Simulation summary

Compound & Space group & Functional & Result & experiment \\
\hline
CuInMgTi & No. 99 & r2SCAN meta-GGA & electric field gradient (EFG) V_zz at magnesium nuclei 0.01 ×10²¹ V/m²; electric field gradient (EFG) V_zz at titanium nuclei 1.71 ×10²¹ V/m²; electric field gradient asymmetry η at the titanium nucleus 0.00; abs(C_Q) for Ti 10.2 MHz; highest pure quadrupole resonance frequency of titanium 2.19 MHz; electric field gradient (EFG) V_zz at copper nuclei 1.82 ×10²¹ V/m² & - \\
Al2CuIr2Ti2V & No. 115 & r2SCAN meta-GGA & magnetization M 0.26 μB/atom & - \\
ClCsNa2Te & No. 63 & r2SCAN+rVV10 shifted to the HSE06 gap & index of refraction along a at a wavelength of 589 nm 2.00; refractive index along the b axis at 589 nm 1.93; c-axis refractive index at 589 nm 2.02 & - \\
pyrochlore Mn2O7Sc2 & - & r2SCAN+U & electron effective mass for density of states calculations 0.99 m_e; effective DOS N_c (T = 300 K) 2.5e+19 per cm³; E(next same-spin CB) − E(lowest CB) 0.00 eV; E_CBM(opposite spin) − E_CBM 1.06 eV; hole eff. mass 1.3 m_e; valence band DOS mass 3.0 m_e & - \\
GeKTe3Tl & No. 2 & r2SCAN+rVV10 & mean Bader basin volume V_Bader of K 22.5 Å³; mean Bader basin volume V_Bader of Tl 32.9 Å³; mean Bader basin volume V_Bader of Ge 20.3 Å³; mean Bader basin volume V_Bader of Te 45.4 Å³ & - \\
chromium nitride (CrN) & No. 63 & r2SCAN meta-GGA & G 199 GPa; Young's modulus E 478 GPa; transverse contraction ratio 0.20; theoretical density 6.20 g/cm³; bulk modulus 261 GPa; universal anisotropy index A^U 0.16 & CrN (B1-NaCl, Fm-3m): Young's modulus 400 GPa; CrN (Fm-3m): Poisson's ratio 0.22 (film); CrN (Pnma): bulk modulus 243 GPa (zero-pressure modulus from compression); CrN (fcc, Fm-3m): density 6.12 g/cm³ \\
half-Heusler BiRhZr & - & r2SCAN meta-GGA & band gap pressure coefficient 8.6 meV/GPa; calculated band-gap deformation potential dE_g/d ln V -1.15 eV; calculated direct-gap volume deformation potential a_V -8.12 eV; bulk modulus 134 GPa & - \\
Co2CuGe & No. 139 & r2SCAN meta-GGA & magnetization M 0.00 μB/atom & - \\
La2Pd2GeAs & P-6m2 & r2SCAN meta-GGA & R at λ = 450 nm 37 %; R at λ = 550 nm 35 %; R at λ = 633 nm 44 %; R at λ = 650 nm 45 % & - \\
Sr2PdNpO6 & C2/m & r2SCAN shifted to the HSE06 gap & n(589 nm) nearly ⊥ bc 2.16; refractive index along the b axis at 589 nm 2.36; RI at 589 nm (6° from the c axis) 2.38 & - \\
BrF3Ru & No. 65 & r2SCAN+rVV10 & mean Bader basin volume V_Bader of Ru 11.9 Å³; mean Bader basin volume V_Bader of Br 25.8 Å³; mean Bader basin volume V_Bader of F 14.8 Å³ & - \\
IrMg5Rh4 & No. 123 & r2SCAN meta-GGA & resistivity–mean free path product along the worst axis 9.57 ×10⁻¹⁶ Ω m² & - \\